Calculated properties

Task: estimate the r²SCAN result for TaGeC2 (No. 156).
Answer: computed band gap 0.00 eV

Task: estimate the HSE result for Ga6AsSb5 (No. 8).
Answer: computed band gap 0.26 eV

Task: estimate the GGA-PBE result for a sheet of BiSbSe3.
Answer: computed band gap 0.66 eV

Task: estimate the HSE06@PBE result for InAlN2 (P3m1).
Answer: computed band gap 2.05 eV
Experiment gives Al0.5In0.5N (alloy, wurtzite, P63mc) an optical gap of 2.56 eV (film, sputtered on sapphire, degenerate n-type 10^20-10^21 cm-3, Burstein-Moss shifted).

Task: estimate the PW91 result for Cd2AlIn3O8 (R-3m) (+3.6% biaxial strain in the (0001) plane).
Answer: computed band gap 0.79 eV

Q: What does GGA-PBE give for Sc3InAl2N6 (No. 99)?
A: The computed band gap is 0.45 eV.

Task: estimate the GGA-PBE result for Cu2InGaO4 (No. 164) (-1.2% (0001) biaxial strain).
Answer: computed band gap 0.35 eV

Q: What does B3LYP give for Ge5Si3 (No. 8) (under uniaxial strain of -3% in the [010] direction) (remark: doubtful: the k-points may have missed a band edge, or a crossing of bands)?
A: The computed band gap is 1.12 eV.

Task: estimate the BLYP result for Ru2Ir2Co (No. 160) (under uniaxial strain of +3% in the [0001] direction).
Answer: computed band gap 0.00 eV

Q: What does GGA-PBE give for K3MoI6 (No. 225)?
A: The computed band gap is 1.44 eV.

Task: estimate the r²SCAN result for GaAl3N4 (No. 215) (+1% (001) biaxial strain).
Answer: computed band gap 3.88 eV
Experimentally, Al0.75Ga0.25N (alloy, wurtzite, P63mc) has a band gap of 5.25 eV (film, 300 K, deep-UV photoluminescence).

Task: estimate the LAK result for Cu2NiSn (No. 225).
Answer: computed band gap 0.00 eV